First-principles data

According to r2SCAN, In2SnBi2 (C2/m) (-0.5% biaxial strain in the (100) plane) has a lattice constant a of 9.165 Å, a lattice constant b of 5.906 Å, a lattice constant c of 11.50 Å, a density of 8.612 g/cm³, a mean distance to the nearest neighbour of 3.170 Å and a shortest distance from Sn to its first shell of neighbours of 3.094 Å.
According to rVV10, monoclinic N (nitrogen) (C2/c, monoclinic) (at 6 GPa) has a lattice constant a of 5.426 Å, a lattice constant b of 3.390 Å, a lattice constant c of 6.254 Å, a density of 1.745 g/cm³, a mean distance to the nearest neighbour of 1.102 Å and a shortest distance from N to its first shell of neighbours of 1.102 Å. Experiment gives N2 (solid) at ambient pressure a density of 1026 kg/m³ (21 K).
At the r2SCAN level, wurtzite AlN (P63mc) shows a lattice constant a of 3.105 Å, a lattice constant c of 4.975 Å, a density of 3.277 g/cm³, a mean distance to the nearest neighbour of 1.887 Å and a mean distance from Al to its 4 nearest neighbours of 1.890 Å. As measured, it has a = 3.11, c = 4.98 Å (2H) and a density of 3.26 g/cm³ (2H).
According to r2SCAN, trigonal Ti<sub>3</sub>CN<sub>2</sub> (P-3m1, trigonal) has a lattice constant a of 3.015 Å, a lattice constant c of 7.388 Å, a density of 5.242 g/cm³ and a mean distance to the nearest neighbour of 2.120 Å.
At the HSE06 level, Ge5SSeTe3 (Cm) (-2% biaxial strain in the (001) plane) shows a lattice constant a of 7.448 Å, a lattice constant b of 3.978 Å, a lattice constant c of 16.86 Å, a density of 5.724 g/cm³, a mean distance to the nearest neighbour of 2.656 Å and a shortest distance from Te to its first shell of neighbours of 2.779 Å.
At the r2SCAN level, trigonal Zn<sub>2</sub>Mg<sub>2</sub>S<sub>3</sub>Se (P3m1, trigonal) (+1% uniaxial strain along [11-20]) shows a lattice constant a of 3.962 Å, a lattice constant c of 12.88 Å, a density of 3.340 g/cm³, a mean distance to the nearest neighbour of 2.381 Å, a shortest distance from Zn to its first shell of neighbours of 2.335 Å and a longest distance from Zn to its first shell of neighbours of 2.453 Å.
At the r2SCAN level, tetragonal CuCo<sub>2</sub>MnN (P4/mmm, tetragonal) shows a lattice constant a of 3.727 Å, a lattice constant c of 3.889 Å, a density of 7.695 g/cm³ and a mean distance to the nearest neighbour of 2.034 Å.
According to r2SCAN, monoclinic Y<sub>2</sub>Ba<sub>2</sub>O<sub>5</sub> (C2/m, monoclinic) (-3% uniaxial strain along [100]) has a lattice constant a of 11.98 Å, a lattice constant b of 4.346 Å, a lattice constant c of 7.061 Å, a density of 5.727 g/cm³, a mean distance to the nearest neighbour of 2.339 Å and a shortest distance from Ba to its first shell of neighbours of 2.622 Å.
At the r2SCAN level, rhombohedral KFrI<sub>2</sub> (R-3m, rhombohedral) (-3% biaxial strain in the (0001) plane) shows a lattice constant a of 5.109 Å, a lattice constant c of 27.30 Å, a density of 4.164 g/cm³, a mean distance to the nearest neighbour of 3.647 Å, a shortest distance from K to its first shell of neighbours of 3.563 Å and a longest distance from K to its first shell of neighbours of 3.563 Å.
At the r2SCAN level, In4PAsSb2 (P-42m) shows a lattice constant a of 6.277 Å, a lattice constant c of 6.293 Å, a density of 5.416 g/cm³ and a mean distance to the nearest neighbour of 2.668 Å.
At the r2SCAN level, orthorhombic InCsBr<sub>3</sub> (Imm2, orthorhombic) (-4.5% biaxial strain in the (001) plane) shows a lattice constant a of 8.907 Å, a lattice constant b of 14.12 Å, a lattice constant c of 6.681 Å, a density of 3.853 g/cm³, a mean distance to the nearest neighbour of 2.770 Å and a shortest distance from Cs to its first shell of neighbours of 3.547 Å.
At the r2SCAN level, trigonal Al<sub>2</sub>Hf<sub>4</sub>CN (P-3m1, trigonal) shows a lattice constant a of 3.224 Å, a lattice constant c of 14.28 Å, a density of 10.26 g/cm³ and a mean distance to the nearest neighbour of 2.423 Å.
According to r2SCAN, TiPd5 (Cmmm) has a lattice constant a of 3.912 Å, a lattice constant b of 11.54 Å, a lattice constant c of 3.946 Å, a density of 10.81 g/cm³ and a mean distance to the nearest neighbour of 2.706 Å.
According to r2SCAN, MoTiSiGe3 (C2) (-1.5% biaxial strain in the (010) plane) has a lattice constant a of 4.770 Å, a lattice constant b of 8.751 Å, a lattice constant c of 4.883 Å, a density of 7.277 g/cm³, a mean distance to the nearest neighbour of 2.524 Å and a shortest distance from Si to its first shell of neighbours of 2.490 Å.
According to r2SCAN, Cd2Mg2SeTe3 (P3m1) has a lattice constant a of 4.520 Å, a lattice constant c of 14.77 Å, a density of 4.673 g/cm³, a mean distance to the nearest neighbour of 2.747 Å, a shortest distance from Se to its first shell of neighbours of 2.660 Å and a longest distance from Se to its first shell of neighbours of 2.682 Å.
At the r2SCAN level, monoclinic BiIn<sub>2</sub>SbSe<sub>4</sub> (P2/m, monoclinic) (-1.6% biaxial strain in the (001) plane) shows a lattice constant a of 7.227 Å, a lattice constant b of 4.171 Å, a lattice constant c of 7.681 Å, a density of 6.617 g/cm³, a mean distance to the nearest neighbour of 2.973 Å and a shortest distance from Bi to its first shell of neighbours of 2.963 Å.
According to r²SCAN+D3(BJ), ZrAuF6 (P-1) has a lattice constant a of 4.941 Å, a lattice constant b of 5.178 Å, a lattice constant c of 5.774 Å, a density of 5.528 g/cm³ and a mean distance to the nearest neighbour of 2.025 Å.
According to r2SCAN, tetragonal MgK<sub>2</sub>GeSe<sub>4</sub> (I-42m, tetragonal) has a lattice constant a of 8.068 Å, a lattice constant c of 6.675 Å, a density of 3.753 g/cm³, a mean distance to the nearest neighbour of 2.649 Å, a shortest distance from Mg to its first shell of neighbours of 2.612 Å and a longest distance from Mg to its first shell of neighbours of 2.612 Å.
At the HSE06 level, tetragonal InAgGeSe<sub>4</sub> (I-4, tetragonal) (+0.5% uniaxial strain along [001]) shows a lattice constant a of 5.850 Å, a lattice constant c of 11.06 Å, a density of 5.363 g/cm³, a mean distance to the nearest neighbour of 2.453 Å, a shortest distance from Se to its first shell of neighbours of 2.376 Å and a longest distance from Se to its first shell of neighbours of 2.682 Å.
According to r2SCAN, orthorhombic GaBNP (Pmc2<sub>1</sub>, orthorhombic) has a lattice constant a of 3.232 Å, a lattice constant b of 5.681 Å, a lattice constant c of 5.151 Å, a density of 4.408 g/cm³, a mean distance to the nearest neighbour of 1.798 Å and a shortest distance from B to its first shell of neighbours of 1.600 Å.
At the r2SCAN level, B19 PtV (+4.5% uniaxial strain along [001]) shows a lattice constant a of 4.303 Å, a lattice constant b of 2.668 Å, a lattice constant c of 4.993 Å, a density of 14.25 g/cm³, a mean distance to the nearest neighbour of 2.647 Å and a shortest distance from Pt to its first shell of neighbours of 2.647 Å. Experiment gives PtV (Pmma) a = 4.413, b = 2.693, c = 4.767 Å (X-ray powder diffraction, on the paper's own axes).
According to r2SCAN, monoclinic CoBa<sub>3</sub>O<sub>6</sub> (C2/m, monoclinic) has a lattice constant a of 10.24 Å, a lattice constant b of 5.936 Å, a lattice constant c of 6.243 Å, a density of 5.958 g/cm³, a mean distance to the nearest neighbour of 2.074 Å and a β of the conventional cell of 123.6 °.
According to r2SCAN, orthorhombic Zn<sub>5</sub>S<sub>2</sub>Se<sub>3</sub> (Imm2, orthorhombic) (+2.4% uniaxial strain along [010]) has a lattice constant a of 3.930 Å, a lattice constant b of 20.11 Å, a lattice constant c of 5.470 Å, a density of 4.824 g/cm³, a mean distance to the nearest neighbour of 2.379 Å and a shortest distance from S to its first shell of neighbours of 2.348 Å.
According to HSE06, tetragonal AgRbSe (P4/nmm, tetragonal) has a lattice constant a of 4.656 Å, a lattice constant c of 7.929 Å, a density of 5.261 g/cm³, a mean distance to the nearest neighbour of 3.034 Å and a mean distance from Rb to its 9 nearest neighbours of 3.526 Å.
According to r2SCAN, rhombohedral BiK<sub>2</sub>CsF<sub>6</sub> (R3, rhombohedral) (at 3 GPa) has a lattice constant a of 6.682 Å, a lattice constant c of 14.91 Å, a density of 4.616 g/cm³, a mean distance to the nearest neighbour of 2.353 Å, a shortest distance from K to its first shell of neighbours of 2.498 Å and a longest distance from K to its first shell of neighbours of 2.609 Å.
According to r2SCAN, rock-salt ZrN (Fm-3m) (-3% biaxial strain in the (111) plane) has a lattice constant a of 4.536 Å, a density of 7.505 g/cm³, a mean distance to the nearest neighbour of 2.268 Å, a shortest distance from N to its first shell of neighbours of 2.268 Å, a longest distance from N to its first shell of neighbours of 2.268 Å and a strain normal to the (111) plane of 2.615 %. Experiment gives unstrained ZrN (cubic, Fm-3m) a = 4.574 Å. Experiment gives unstrained ZrN (rocksalt, Fm-3m) a density of 7.3 g/cm³ (X-ray density).
According to r2SCAN, trirutile magnesium tantalate (+1.5% biaxial strain in the (001) plane) has a lattice constant a of 4.795 Å, a lattice constant c of 9.114 Å, a density of 7.642 g/cm³, a mean distance to the nearest neighbour of 1.994 Å, a shortest distance from O to its first shell of neighbours of 1.972 Å and a longest distance from O to its first shell of neighbours of 2.119 Å. Experiment gives unstrained MgTa2O6 (trirutile, P42/mnm) a = 4.713, c = 9.187 Å.
According to r2SCAN, hexagonal Sc<sub>2</sub>O<sub>2</sub>S (scandium oxysulfide) (P6<sub>3</sub>/mmc, hexagonal) has a lattice constant a of 3.537 Å, a lattice constant c of 12.57 Å, a density of 3.755 g/cm³ and a mean distance to the nearest neighbour of 2.231 Å. In experiments on Sc2O2S (P63/mmc), a = 3.52, c = 12.519 Å (diffraction).
According to r2SCAN, orthorhombic ZnZr<sub>2</sub>N (Cmcm, orthorhombic) has a lattice constant a of 3.285 Å, a lattice constant b of 17.11 Å, a lattice constant c of 4.441 Å, a density of 6.965 g/cm³ and a mean distance to the nearest neighbour of 2.331 Å.
According to r2SCAN, rhombohedral Ni<sub>4</sub>BaO<sub>8</sub> (R-3m, rhombohedral) has a lattice constant a of 5.669 Å, a lattice constant c of 19.03 Å, a density of 4.704 g/cm³ and a mean distance to the nearest neighbour of 1.946 Å.
According to r²SCAN+D3(BJ), orthorhombic InSbS<sub>3</sub> (Cmc2<sub>1</sub>, orthorhombic) (+1.2% uniaxial strain along [010]) has a lattice constant a of 3.775 Å, a lattice constant b of 19.25 Å, a lattice constant c of 6.591 Å, a density of 4.615 g/cm³, a mean distance to the nearest neighbour of 2.582 Å and a shortest distance from S to its first shell of neighbours of 2.547 Å.
According to r2SCAN, orthorhombic SrRa<sub>3</sub>O<sub>4</sub> (Cmmm, orthorhombic) has a lattice constant a of 7.928 Å, a lattice constant b of 11.18 Å, a lattice constant c of 3.955 Å, a density of 7.859 g/cm³ and a mean distance to the nearest neighbour of 2.747 Å.